Simulation summary

r²SCAN gives Zr3Sc2Zn (No. 123) a cell volume per atom of 22.0 Å³/atom.
r²SCAN predicts that rhombohedral Sb (R-3m) (-1.5% biaxial strain in the (10-10) plane) has a cell volume per atom of 31.0 Å³/atom. In experiments on unstrained Sb (R-3m), the volume is 29.96 Å³/atom (4 K, diffraction).
optB88-vdW predicts that SrPdSb (No. 194) has a cell volume per atom of 27.5 Å³/atom.
HSE06 predicts that Sr6S5Se (C2/m) (+1.5% biaxial strain in the (001) plane) has a cell volume per atom of 28.5 Å³/atom.
TPSS gives hcp hafnium (+1% equibiaxial strain in (10-10)) a cell volume per atom of 22.2 Å³/atom. Measurements on unstrained Hf (P63/mmc) find a volume of 22.35 Å³/atom (diffraction).
GGA-PBEsol predicts that BeZn3Te4 (No. 160) has a cell volume per atom of 26.4 Å³/atom.
GGA-PBEsol gives Ba6SrMg2Ca3 (No. 44) a cell volume per atom of 44.3 Å³/atom.
HSEsol predicts that Y4Te3 (No. 166) has a cell volume per atom of 29.5 Å³/atom.
MACE-MPA-0 (machine-learned potential) gives ZnTe (R3m) a cell volume per atom of 29.9 Å³/atom. When ZnTe (F-43m) is measured, the volume is 28.22 Å³/atom (diffraction).
PBEsol+D3 predicts that Ba2Zn2SiGa (No. 187) has a cell volume per atom of 26.1 Å³/atom.
B3LYP predicts that Sn4Se2STe (No. 65) has a cell volume per atom of 30.1 Å³/atom.
PET-OMAD-S (machine-learned potential) gives TaAu (No. 129) (uniaxially strained by -1.2% along [100]) a cell volume per atom of 17.1 Å³/atom.
HSE06 predicts that AgHg2TlSe2S2 (No. 8) has a cell volume per atom of 27.6 Å³/atom.
r²SCAN gives Cu2GeSTe2 (Imm2) (+3% uniaxial strain along [001]) a cell volume per atom of 24.0 Å³/atom.
vdW-DF2 predicts that BeHg4Se5 (I-4) (+2% biaxial strain in the (001) plane) has a cell volume per atom of 30.5 Å³/atom.
GGA-PBEsol gives ScBiS3 (No. 161) a cell volume per atom of 23.3 Å³/atom.
rVV10 predicts that Bi2Sb2S2Te3Se (No. 8) has a cell volume per atom of 31.0 Å³/atom.
MACE-MPA-0 (machine-learned potential) predicts that In5P2As3 (No. 119) has a cell volume per atom of 28.4 Å³/atom.
r2SCAN+rVV10 predicts that ZrNi2P2 (No. 139) (+0.5% equibiaxial strain in (100)) has a cell volume per atom of 12.9 Å³/atom.
MS0 predicts that Be3Hg2ZnS6 (No. 156) has a cell volume per atom of 18.7 Å³/atom.
GGA-PBEsol predicts that CaGeTe2 (R-3m) (at 4 GPa) has a cell volume per atom of 26.7 Å³/atom.
LAK gives Ti2Rh (I4/mmm) (-2.4% biaxial strain in the (001) plane) a cell volume per atom of 15.5 Å³/atom.
PET-OMat-S (machine-learned potential) gives Ga3AlN4 (No. 38) a cell volume per atom of 11.5 Å³/atom.
SevenNet-l3i5 (machine-learned potential) gives CsKBe2Br6 (Cm) a cell volume per atom of 35.2 Å³/atom.
GGA-PBEsol predicts that BeMgSn2As4 (I-42m) has a cell volume per atom of 24.5 Å³/atom.
HSE06+D3(BJ) predicts that TaNb2S6H3 (Cm) has a cell volume per atom of 14.0 Å³/atom.
GGA-PBEsol predicts that Ba2SrAs2 (No. 164) has a cell volume per atom of 35.0 Å³/atom.
PBEsol+D3 gives barium hexafluorostannate (BaSnF6) (No. 166) (uniaxially strained by -1% along [11-20]) a cell volume per atom of 14.9 Å³/atom.
OFR2 predicts that CsNaLiSb (No. 160) has a cell volume per atom of 36.8 Å³/atom.
MACE-MPA-0 (machine-learned potential) gives AuGaO2 (No. 166) (P = 10 GPa) a cell volume per atom of 11.8 Å³/atom.
r²SCAN predicts that Zr4GeSi (No. 97) has a cell volume per atom of 19.7 Å³/atom.
HSE06 predicts that VCrIr3Mn3 (No. 187) (remark: doubtful: a missing or small moment may come from starting with too little spin, or none) has a cell volume per atom of 12.2 Å³/atom.